Calculated properties

- In5GaP3Sb3 (P3m1): MACE-MPA-0 (machine-learned potential) V/N 30.2 Å³/atom
- A15 triniobium aluminide (Pm-3n), -1% strain applied along the [001] axis: r²SCAN+SOC V/N 17.4 Å³/atom
- TaRh3 (P63/mmc): r²SCAN V/N 14.4 Å³/atom [measured: TaRh3 (Pm-3m): volume = 14.38 Å³/atom (diffraction)]
- intermetallic TaIr2Co (Amm2): MACE-MPA-0 (machine-learned potential) V/N 14.2 Å³/atom